{"formula": "Nb3 Pd1", "sg": "Pm-3n", "xc": "r²SCAN, at 300 K with vibrations", "V(300 K) from r2SCAN with phonon contributions [Å3/atom]": 17.43}
{"formula": "sulvanite-type Cu3NbTe4", "xc": "r²SCAN+rVV10, at 300 K with vibrations", "V(300 K) from r2SCAN with phonon contributions [Å3/atom]": 26.06}
{"formula": "Al1 P1 S1 Zn1", "sg": "Pmm2", "xc": "r²SCAN+rVV10, at 300 K with vibrations", "V(300 K) from r2SCAN with phonon contributions [Å3/atom]": 20.00}
{"formula": "Zr2CuSb3", "sg": "P-4m2", "experiment": "volume 22.51 Å³/atom (diffraction)", "xc": "r²SCAN, at 300 K with vibrations", "V(300 K) from r2SCAN with phonon contributions [Å3/atom]": 22.43}
{"formula": "stannite Cu2ZnSiTe4", "sg": "I-42m", "xc": "r²SCAN+rVV10, at 300 K with vibrations", "V(300 K) from r2SCAN with phonon contributions [Å3/atom]": 26.43}
{"formula": "Bi3 Th4", "sg": "I-43d", "xc": "r²SCAN+rVV10, at 300 K with vibrations", "V(300 K) from r2SCAN with phonon contributions [Å3/atom]": 32.63}
{"formula": "B4 Cr3", "sg": "Immm", "experiment": "volume 8.20 Å³/atom (diffraction)", "xc": "r²SCAN, at 300 K with vibrations", "V(300 K) from r2SCAN with phonon contributions [Å3/atom]": 8.30}